Simulation summary

Sn2HfSiO8 (space group I-4m2, No. 119) by RS-DDH → calculated bandgap 4.9 eV
zinc gallium tin nitride ZnGa2SnN4 (space group Pmm2, No. 25) by r2SCAN (remark: doubtful: the gap is so narrow that the bands may be inverted) → average electron effective mass 0.08 m₀
Al6NP2As3 (space group P3m1) by r2SCAN → frequency of the lowest Γ-point optical mode (negative values denote imaginary frequencies) 52.04 1/cm
cubic BAs, [001] axis strained uniaxially by +1.5% by HSE06 (remark: without LO-TO splitting) → top zone-centre optical mode 711 1/cm [observed: unstrained BAs (zinc blende, F-43m): highest zone-centre phonon 698 cm⁻¹ (single crystal, 294 K, Raman spectroscopy)]